Computed values

| compound | symmetry | system | method | result | observed |
|---|---|---|---|---|---|
| body-centered cubic lithium | - | uniaxially strained by +2.4% along [001] | r²SCAN | density of states within about 0.2 eV of the Fermi level 0.439 states/eV per atom; mean Fermi velocity 9.278 10⁵ m/s; Drude plasma energy (mean over directions) 6.966 eV; Drude plasma energy (in the basal plane) 6.975 eV; Drude plasma energy (along c) 6.947 eV; resistivity times mean free path, ρλ (mean over directions) 9.643 10⁻¹⁶ Ω m² | unstrained Li (Im-3m): plasma energy = 6.4 eV (Drude fit to optical data) |
| SrIrRhB2 | No. 119 | - | AM05 | density of states within about 0.2 eV of the Fermi level 0.138 states/eV per atom | - |
| Mg2Sc | No. 227 | - | r²SCAN | density of states within about 0.2 eV of the Fermi level 1.024 states/eV per atom | - |
| YCoGa5 | P4/mmm | - | GGA-PBEsol | density of states within about 0.2 eV of the Fermi level 0.278 states/eV per atom | - |
| La2PTe | No. 166 | - | HSE | density of states within about 0.2 eV of the Fermi level 0.363 states/eV per atom; mean Fermi velocity 6.203 10⁵ m/s; shear modulus (Hill average) 38.85 GPa; Young's modulus (Hill average) 97.75 GPa; elastic constant C11 116.1 GPa; elastic constant C12 34.03 GPa | - |
| Ca2PdAu | No. 225 | biaxial ε_∥ = +0.5%, (110) plane | SOGGA | density of states within about 0.2 eV of the Fermi level 0.463 states/eV per atom; mean Fermi velocity 6.928 10⁵ m/s; energy relative to the unstrained cell 0.312 meV/atom; mean in-plane stress, positive in tension 0.505 GPa | - |
| Hf4CuN2S | P-6m2 | - | optB88-vdW | density of states within about 0.2 eV of the Fermi level 0.474 states/eV per atom | - |
| Mo3In | No. 123 | in the Ta3In lattice | GGA-PBEsol | density of states within about 0.2 eV of the Fermi level 0.720 states/eV per atom; mean Fermi velocity 3.029 10⁵ m/s; Drude plasma energy (mean over directions) 3.602 eV; Drude plasma energy (in the basal plane) 4.061 eV; Drude plasma energy (along c) 2.440 eV; resistivity times mean free path, ρλ (mean over directions) 16.48 10⁻¹⁶ Ω m² | - |
| L12 Pt3Pb | Pm-3m | - | rSCAN | density of states within about 0.2 eV of the Fermi level 0.275 states/eV per atom; mean Fermi velocity 3.014 10⁵ m/s | - |
| V2In | No. 139 | - | HSE | density of states within about 0.2 eV of the Fermi level 0.434 states/eV per atom; mean Fermi velocity 5.499 10⁵ m/s; shear modulus (Hill average) 96.94 GPa; Young's modulus (Hill average) 239.2 GPa; elastic constant C11 267.0 GPa; elastic constant C12 118.7 GPa | - |
| TaAu5 | No. 12 | - | r2SCAN-L | density of states within about 0.2 eV of the Fermi level 0.449 states/eV per atom | - |
| CdSiN2 | No. 119 | in the CdCN2 lattice | r²SCAN | density of states within about 0.2 eV of the Fermi level 0.069 states/eV per atom | - |
| Mo2RuNi | No. 65 | - | revTPSS | density of states within about 0.2 eV of the Fermi level 0.721 states/eV per atom; mean Fermi velocity 4.351 10⁵ m/s; energy relative to the P4/mmm structure 53.37 meV/atom | - |
| Ti2NbRuAl4 | Pmmm | - | LAK | density of states within about 0.2 eV of the Fermi level 0.638 states/eV per atom | - |
| ScHf3C2S2 | No. 156 | - | GGA-PBEsol | density of states within about 0.2 eV of the Fermi level 0.334 states/eV per atom; shear modulus (Hill average) 128.4 GPa; Young's modulus (Hill average) 308.8 GPa; elastic constant C11 328.9 GPa; elastic constant C12 86.23 GPa; elastic constant C13 97.95 GPa | - |
| Co2AgAl | No. 156 | uniaxially strained by +2% along [1-100] | GGA-PBEsol | density of states within about 0.2 eV of the Fermi level 0.782 states/eV per atom; mean Fermi velocity 2.950 10⁵ m/s; spin polarisation near the Fermi level -46.78 %; largest spin moment on one atom 1.832 μB; energy relative to the unstrained cell 2.110 meV/atom; uniaxial stress, positive in tension 2.941 GPa | - |
| Mg2YZn4 | No. 139 | - | GGA-PBEsol | density of states within about 0.2 eV of the Fermi level 0.372 states/eV per atom; elastic constant C11 151.1 GPa; elastic constant C12 36.68 GPa; elastic constant C13 32.02 GPa; elastic constant C33 102.7 GPa; elastic constant C44 -3.44 GPa | - |
| TiPdGe | No. 189 | uniaxially strained by -0.5% along [11-20] | N12 | density of states within about 0.2 eV of the Fermi level 0.509 states/eV per atom; energy relative to the unstrained cell 0.274 meV/atom; uniaxial stress, positive in tension -0.838 GPa | - |
| VMoNbS6 | No. 8 | biaxial ε_∥ = +2%, (001) plane | r2SCAN+D3(BJ) | density of states within about 0.2 eV of the Fermi level 0.421 states/eV per atom; energy relative to the unstrained cell 11.47 meV/atom; mean in-plane stress, positive in tension 4.808 GPa | - |
| Be2Nb | No. 191 | - | DFT-LDA | density of states within about 0.2 eV of the Fermi level 0.370 states/eV per atom; mean Fermi velocity 4.893 10⁵ m/s | - |
| Ru2TiMoSi4 | No. 6 | - | TPSS | density of states within about 0.2 eV of the Fermi level 0.635 states/eV per atom | - |
| Lu3RhNi2 | No. 123 | - | WC | density of states within about 0.2 eV of the Fermi level 0.587 states/eV per atom | - |
| LaAu2Si2 | No. 139 | - | HSEsol | density of states within about 0.2 eV of the Fermi level 0.204 states/eV per atom | - |
| ZrSe | No. 129 | - | WC | density of states within about 0.2 eV of the Fermi level 0.645 states/eV per atom | - |